B2 AgMg (space group Pm-3m) / BLYP / DOS near EF (about ±0.2 eV): 0.292 states/eV per atom / average band velocity magnitude at EF: 13.13 10⁵ m/s
Si6GeC5 (space group P31m), -1% biaxial strain in the (0001) plane / PET-OMat-S (machine-learned potential) / volume per atom: 11.7 Å^3/atom
β-lutetium pyrosilicate, uniaxial strain ε = +2.4% along [100] / DFT (PBEsol) / a-axis lattice constant: 6.907 Å / b lattice parameter: 8.776 Å / lattice parameter c: 4.694 Å / crystallographic density Dx: 6.179 g/cm³ / mean nearest-neighbour distance: 1.742 Å / shortest center-to-vertex distance in the O coordination polyhedron: 1.635 Å [experimental value: Lu2Si2O7 (C2/m): a = 6.762, b = 8.835, c = 4.711 Å (293 K, X-ray diffraction, on the paper's own axes); unstrained Lu2Si2O7 (thortveitite type, monoclinic, C2/m): density 6.23 g/cm³]
NbMoSe3S (space group P3m1) / GFN1-xTB (tight binding) / volume per atom: 18.2 Å^3/atom
CrHfN2 (space group P-6m2) / DFT-LDA (remark: doubtful) / DOS near EF (about ±0.2 eV): 0.392 states/eV per atom
barium selenate (space group F-43m), pressurized to 7.5 GPa / DFT (PBEsol) / volume per atom: 16.1 Å^3/atom [experimental value: BaSeO4 (Pnma) at ambient pressure: volume 15.63 Å³/atom (293 K, diffraction)]
Cd2CrGe2 (space group Imm2) / BLYP / DOS near EF (about ±0.2 eV): 0.388 states/eV per atom / spin polarization near EF: 13.61 % / maximum local spin moment: 3.989 μ_B
ordered Ge0.375Si0.625 (space group Pm) / HSE06 hybrid DFT (remark: doubtful: the step to a band edge, which was taken from another method's bands, may not hold here) / theoretical min. direct gap: 0.845 eV
CuAu-ordered Al0.5In0.5As (space group P-4m2) / DFT (PBE) / harmonic mean of the directional hole effective masses: 0.121 m_0
gadolinium(III) oxide (space group P-4m2) / DFT (PBEsol) / volume per atom: 15.9 Å^3/atom [experimental value: Gd2O3 (Ia-3): volume 15.80 Å³/atom (293 K, diffraction)]
B4Fe2NiPd (space group Pm) / DFT (PBE) (remark: doubtful) / DOS near EF (about ±0.2 eV): 0.305 states/eV per atom
Ge2SbScTe5 (space group P3m1), uniaxial strain ε = -1% along [11-20] / rev-vdW-DF2 / harmonic mean of the directional hole effective masses: 0.133 m_0 / E_strain: 0.599 meV per atom / uniaxial stress σ (positive in tension): -0.629 GPa
CdMg2O4Sn (space group P4/mmm) / r2SCAN meta-GGA / DOS near EF (about ±0.2 eV): 0.092 states/eV per atom
InAlGa2As2Bi2 (space group Pm) / MACE-MPA-0 (machine-learned potential) / incompressibility: 44 GPa
GaAs (space group F-43m), on the lattice of GaP / PW91 / average electron effective mass: 0.06 m_0 [experimental value: unstrained GaAs (F-43m): electron mass 0.068 m_e (Γ valley)]
ordered CsGe0.5Sn0.5I3 (space group P4/m) / DFT (PBEsol) / volume per atom: 42.8 Å^3/atom